α-WO₃ in P4/nmm, no. 129 by r2SCAN -> cell length a 5.327 Å, c 3.950 Å; vs measured: a = 5.303, c = 3.935 Å (diffraction)
(111)-oriented antifluorite Mg₂Si surface, 3.7 Å thin film by PBEsol -> ionisation energy 3.58 eV
NaAlSe2 in I4/mcm, (100) surface, 7.5 Å film by PBEsol -> E_vac − E_CBM 3.56 eV
Rh8Ni in I4/mmm, (110) surface, 16.9 Å film by MACE-MPA-0 (machine-learned potential) -> surface energy γ 2.29 J/m^2
zirconium tin silicide Zr₅Sn₃Si in P6₃/mcm, no. 193 by r2SCAN -> cell length a 8.675 Å, c 5.877 Å
ZrNi₂In₅ intermetallic in I4/mmm, no. 139, (100) face, 8.6 Å thin film by r2SCAN -> near-Fermi-level density of states (DOS, window half-width ≈ 0.2 eV) 0.605 states/eV per atom
strontium nickel phosphide SrNi₂P₂ in I4/mmm, no. 139 by PBEsol -> atomic volume 15.9 A^3/atom
MnFeCo₂₀Ni₂ intermetallic in Amm2, no. 38 by BEEF-vdW -> near-Fermi-level density of states (DOS, window half-width ≈ 0.4 eV) 1.110 states/eV per atom, DOS spin polarization near EF -39.08 %, largest single-site spin moment (m_max) 2.255 μ_B
2H-TaS2 in P63/mmc, Si substituting for S, 1 in 16 by HSE06 -> near-Fermi-level density of states (DOS, window half-width ≈ 0.4 eV) 0.451 states/eV per atom
ReSSe in I4̄m2, no. 119, point defect Br_{S}, on 1 of 8 sublattice sites by MS2 -> total spin magnetic moment of the cell 1 μ_B, largest single-site spin moment (m_max) 0.267 μ_B
infinite-layer CaCuO₂ by vdW-DF-C09 -> near-Fermi-level density of states (DOS, window half-width ≈ 0.4 eV) 0.193 states/eV per atom
HgPtCl6 in C2/m by HISS -> calculated smallest valence-to-conduction band gap at the same k-point 3.220 eV, directional harmonic mean hole mass ⟨1/mh*⟩⁻¹ 1.776 m₀
zirconium carbide Zr₃C in R3̄m, no. 166, (112̄0) face, 4.9 Å thin film by r2SCAN -> vacuum work function 3.19 eV
tantalum germanide TaGe₂ in P3₂12, no. 153, point defect In_{Ge}, on 1 of 18 sublattice sites by PET-MAD-S 1.6 (machine-learned potential) -> ΔE_sub 0.82 eV
TeO₂ in C2/c, no. 15, point defect Sc_{Te}, on 1 of 8 sublattice sites by r2SCAN -> calculated largest eigenvalue gap in the neighborhood of the Fermi level 2.948 eV, calculated E_LUMO − E_HOMO 0.000 eV; vs measured: undoped TeO2 (α, P41212): optical gap = 3.75 eV
platinum silver sulfide Pt₂AgS₃ in P3̄m1, no. 164 by LDA (remark: doubtful: it includes the strain energy of another functional's geometry) -> E_f -0.41 eV per atom